Crystal, Space group, System, Theory, Remark, Result, measured
LaBiAl₂O₆, P4₂/mcm, -, LAK, -, m_h* (harmonic average over directions) 1.167 mₑ, -
CoPt2NiSi4, Pm, -3% uniaxial strain along [001], MACE-MPA-0 (machine-learned potential), -, average volume per atom 13.5 Å3/atom, -
Ga6SbBi5, Pmm2, +2.4% uniaxial strain along [100], SCAN, -, DOS near E_F (about ±0.4 eV) 0.120 states/eV per atom, -
Ru₂PS₂Br, P2₁, "(001) biaxial strain, ε = +1.5%", PET-MAD-S 1.6 (machine-learned potential), -, average volume per atom 16.8 Å3/atom, -
PbMgS2, R3m, -, MACE-MPA-0 (machine-learned potential), -, single-crystal elastic constant C11 49.50 GPa; single-crystal elastic constant C12 30.36 GPa; single-crystal elastic constant C13 24.59 GPa; single-crystal elastic constant C33 69.88 GPa; single-crystal elastic constant C44 -3.04 GPa, -
Gd₂Al₃Ge₄, Cmce, -, PBE+U, -, average volume per atom 19.9 Å3/atom, -
ordered MoTe₁.₇₅S₀.₂₅, Cm, "(001) biaxial strain, ε = -1.5%", HSE06@PBE, -, calculated VBM–CBM gap 0.90 eV, -
ordered GaP₀.₂₅As₀.₇₅, Amm2, "(001) biaxial strain, ε = +3%", GFN1-xTB (tight binding), -, ΔE vs. the undeformed cell 10.75 meV per atom; half-trace of the in-plane stress tensor (compression negative) 2.361 GPa, -
SnSSe, -, 2D form, WC, doubtful, electron affinity (EA) 5.56 eV, -
BaNCSCl, P2₁/m, "uniaxially strained by +3% along [010], zero transverse strain", GGA-PBE, -, static dielectric constant 8.7, -
half-Heusler lithium zinc phosphide, -, -0.5% [001] uniaxial strain, GLLB-SC, -, calculated VBM–CBM gap 2.17 eV, unstrained LiZnP (F-43m): band gap = 2.04 eV (direct)
ordered Cd₀.₅Mg₀.₅Te, P3m1, -, r²SCAN, -, m_h* (harmonic average over directions) 0.359 mₑ, -
Ga2SeS, -, sheet, GGA-PBEsol, doubtful, valence band maximum below the vacuum level 6.21 eV, -
Co₅Pd₃Si₂Ge₂, Pmm2, -, r²SCAN, -, magnetic moment 0.26 Bohr magnetons per atom, -
TaWS₄, P6̄m2, -, rev-vdW-DF2, -, average volume per atom 18.7 Å3/atom, -
Sr₂TiSnO₆, I4/m, +0.8% [001] uniaxial strain, GGA-PBEsol, -, average volume per atom 12.6 Å3/atom, -
In₂Al₅P₂As₅, R3m, -, GGA-PBE, -, m_h* (harmonic average over directions) 0.203 mₑ, -
InGa7Se7S, P3m1, +1.5% shear strain between [1-100] and [0001], rSCAN, -, calculated VBM–CBM gap 1.32 eV, -
La₂CoTiO₆, Fm3̄m, -, GGA-PBEsol, -, lattice parameter a 7.689 Å; density 7.021 g/cm^3; mean nearest-neighbor separation 2.081 Å, -
MgAg, R3̄m, "(0001) biaxial strain, ε = -4.5%", DFT-LDA, -, average volume per atom 16.3 Å3/atom, unstrained MgAg (Pm-3m): volume = 17.64 Å³/atom (diffraction)
Nb₂CSn MAX phase, -, -, LDA (VWN), -, DOS near E_F (about ±0.2 eV) 0.441 states/eV per atom, -
8H-zinc sulfide, -, -, r²SCAN, -, static dielectric constant 8.5, "ZnS (F-43m): static permittivity = 8.9 (300 K, oscillator fit to infrared reflectivity)"
GeSi₂N₄, Pm, "(100) biaxial strain, ε = -2.4%", DFT-LDA, doubtful, effective mass of electrons 0.44 mₑ, -
Ta₂NbBiO₁₀, Pm, -, GGA-PBE, doubtful, DOS near E_F (about ±0.4 eV) 0.143 states/eV per atom, -
ZrPtS₄, -, "2D form, ε_yy = +2%, other strain components zero, y in-plane and ⊥ shortest lattice vector", GGA-PBE, -, valence band maximum below the vacuum level 6.21 eV, -
In2Ga3P2As3, Imm2, "-4.5% uniaxial strain along [001], other dimensions held", DFT-LDA, -, m_h* (harmonic average over directions) 0.090 mₑ, -
PbCd₅S₃Se₃, Cm, +1.5% [100]/[010] shear strain, GGA-PBEsol, -, mean nearest-neighbor separation 2.570 Å; minimum first-shell distance around Pb 2.729 Å; largest Pb–ligand distance in the first coordination shell 2.920 Å, -
HfZrS4, -, sheet, GGA-PBE, -, electron affinity (EA) 5.33 eV, -
Cs₄PbI₆, R3̄c, -, HSE06@PBE, -, calculated minimum direct band gap 4.212 eV, optical gap = 3.38 eV (optical absorption)
ordered Hf₀.₅Ti₀.₅O₂, P2₁/c, -, PBEsol+U, -, energy relative to the P4̄m2 phase -74.70 meV per atom, -
ordered NiGe₀.₅Si₀.₅, Pmc2₁, -3% [100] uniaxial strain, GGA-PBEsol, -, largest Ge–ligand distance in the first coordination shell 2.411 Å; average Poisson strain 1.308 %, -
KLiTaNbO6, R3, -, revPBE, doubtful, average volume per atom 13.5 Å3/atom, -